First-principles data

[DFT (LDA)] Sr3MnN3 in Cmcm (remark: doubtful: it includes the strain energy of another functional's geometry): heat of formation = -1.2 eV/atom
[PET-OMat-S (machine-learned potential)] IrAgNi2Al4 in R-3m: atomic volume = 14 Å3/atom
[HSE06@PBE] SnCsI2Br perovskite in P4/mmm: calculated band gap E_g = 0.6 eV; vs lab value: SnCsI2Br (phase not stated): optical gap 1.37 eV (Tauc plot)
[AM05] SnIn5Sb2AsTe in P1 (remark: doubtful: it includes the strain energy of another functional's geometry): heat of formation = -0.1 eV/atom
[DFT (r2SCAN)] 1T-PdSe2: atomic volume = 21 Å3/atom; vs lab value: PdSe2 (Pbca): volume 21.20 Å³/atom (diffraction)
[DFT (r2SCAN)] InZnAgPd in F-43m: atomic volume = 17 Å3/atom
[PET-MAD-S 1.6 (machine-learned potential)] Pb2CdSSe2 in I4mm, +0.8% biaxial strain in the (001) plane: atomic volume = 27 Å3/atom
[DFT (r2SCAN)] FeCo2Ni in I-4m2, -0.8% biaxial strain in the (001) plane: atomic volume = 11 Å3/atom